When Cs2ZnGe3Te8 [P2_12_12_1] is calculated with r2SCAN+D4, the lattice parameter a is 8.221 Å, the lattice parameter b is 13.465 Å and the c is 18.974 Å. In experiments on it, a = 8.134, b = 13.114, c = 18.826 Å (293 K, diffraction, on the paper's own axes). When Ba2GaSe4 [P2_1/c] is calculated with DFT (r2SCAN), the lattice parameter a is 13.313 Å, the c is 20.857 Å and the β is 104.34 deg. Experimentally, it has a = 13.239, b = 6.431, c = 20.643 Å (single crystal, single-crystal X-ray diffraction, on the paper's own axes). When Eu2O2(SO4) [C2/c] is calculated with hybrid DFT (HSE06), the lattice parameter a is 13.831 Å, the lattice parameter b is 4.179 Å, the c is 8.110 Å and the β is 107.44 deg. We ran HSE06+D3 on Cu4O3 [I4_1/amd] and found that its theoretical E_g is 2.55 eV. In experiments on Cu4O3 (I41/amd), the optical gap is 1.37 eV (the onset of strong absorption, above a weaker tail, at room temperature, by optical absorption, on a film). We ran DFT-PBEsol on CdGeP2 chalcopyrite (r²SCAN-relaxed geometry) (remark: on the structure from r²SCAN) and found that its ε_∞ is 12.9. Experimentally, CdGeP2 (I-42d) has an electronic permittivity of 9.85 (chalcopyrite). When orthorhombic InVO4 (r²SCAN-relaxed geometry) is calculated with HSE06 with spin-orbit coupling, the theoretical E_g is 4.71 eV. When BaLa2In2S7 [Pbam] is calculated with rVV10, the formation energy is -1.64 eV/atom. When jamesonite Pb4FeSb6S14 is calculated with BLYP (remark: it relaxed far from the starting structure), the ε_∞ is 9.69.